With DFT-r2SCAN, we obtain for Ba2 H2 Te1 (I4/mmm) an atomic volume of 27.0 Å^3/atom. Measurements on Rh1 V1 (P4/mmm) find a volume of 13.58 Å³/atom (diffraction). Calculations on Rh1 V1 (Cmmm) with DFT-r2SCAN yield an atomic volume of 13.4 Å^3/atom. With DFT-r2SCAN, we obtain for B4 Ru4 Sc1 (I4_1/acd) an atomic volume of 11.2 Å^3/atom. Calculations on Cl1 La1 N1 (C2/m) with r2SCAN+rVV10 yield an atomic volume of 20.1 Å^3/atom. With DFT-PBEsol, we obtain for As2 Os1 Pd1 Zr2 (P2_1/m) an atomic volume of 16.5 Å^3/atom. Calculations on LaNi2Th2N5 (Immm) with DFT-PBEsol yield an atomic volume of 13.4 Å^3/atom. With DFT-r2SCAN, we obtain for Bi1 Ir1 O6 W1 (P2_1/c) an atomic volume of 12.7 Å^3/atom. Calculations on Pb1 Pd4 (I4/m) with DFT-r2SCAN yield an atomic volume of 16.4 Å^3/atom. When YAg (Pm-3m) is measured, the volume is 23.52 Å³/atom (diffraction). Calculations on B2 YAg with DFT-PBE yield an atomic volume of 24.2 Å^3/atom. Calculations on Ba1 Be3 O4 (P-62c) with r2SCAN+rVV10 yield an atomic volume of 10.7 Å^3/atom. Calculations on Ba1 Sr1 Te2 (R-3m) with r2SCAN+rVV10 yield an atomic volume of 40.0 Å^3/atom. Calculations on MnBrF (Pmmn) with r2SCAN+rVV10 yield an atomic volume of 20.5 Å^3/atom. Calculations on Na1 Ni3 O6 (C2/m) with r2SCAN+U yield an atomic volume of 11.5 Å^3/atom. Calculations on Cs1 F3 Ge1 (R3m) with r2SCAN+rVV10 yield an atomic volume of 20.3 Å^3/atom. With DFT-r2SCAN, we obtain for MoNi3Ge4 (Pm) an atomic volume of 14.2 Å^3/atom. Calculations on Pb1 Pt2 Sn1 (P-6m2) with DFT-PBEsol yield an atomic volume of 20.9 Å^3/atom. With DFT-r2SCAN, we obtain for Cs1 Cu4 Se3 (P4/mmm) an atomic volume of 21.1 Å^3/atom. Calculations on rock salt SnAs (Fm-3m) with DFT-PBE yield an atomic volume of 24.4 Å^3/atom. Calculations on Be1 Nd1 Si1 (P6_3/mmc) with DFT-r2SCAN yield an atomic volume of 19.3 Å^3/atom. Calculations on Bi1 Cl6 Li1 Mg1 (R3) with r2SCAN+rVV10 yield an atomic volume of 24.2 Å^3/atom. As measured, B1 N1 (P63/mmc) has a volume of 9.04 Å³/atom (diffraction). With r2SCAN+D4, we obtain for B1 N1 (P6_3/mmc) an atomic volume of 9.6 Å^3/atom. Calculations on Co(CN)3 (Fm-3m) with r2SCAN+rVV10 yield an atomic volume of 16.6 Å^3/atom. With DFT-PBEsol, we obtain for La1 Sn1 Te3 (P4/nmm) an atomic volume of 30.9 Å^3/atom. Calculations on Ba1 Ho3 Ir3 (P4/nmm) with DFT-r2SCAN yield an atomic volume of 23.9 Å^3/atom. Calculations on Cl5 Li4 Na1 (R-3m) with DFT-r2SCAN yield an atomic volume of 17.8 Å^3/atom. Calculations on As4 Ca1 Cs1 Pd4 (P4/mmm) with DFT-PBE yield an atomic volume of 23.1 Å^3/atom. With DFT-r2SCAN, we obtain for Ca1 Cu1 N1 (P4/mmm) an atomic volume of 15.3 Å^3/atom. Measurements on NpAs (Fm-3m) find a volume of 24.67 Å³/atom (diffraction). With DFT-r2SCAN, we obtain for B1 NpAs an atomic volume of 26.1 Å^3/atom. With DFT-r2SCAN, we obtain for Pt1 Y2 (Pnma) an atomic volume of 25.2 Å^3/atom. With DFT-r2SCAN, we obtain for LiMgAlO3 (Imm2) an atomic volume of 8.3 Å^3/atom. Calculations on Li2 O5 Os1 (I4mm) with r2SCAN+rVV10 yield an atomic volume of 12.8 Å^3/atom. With DFT-r2SCAN, we obtain for Er1 F6 Na1 Sr1 (P3) an atomic volume of 12.8 Å^3/atom.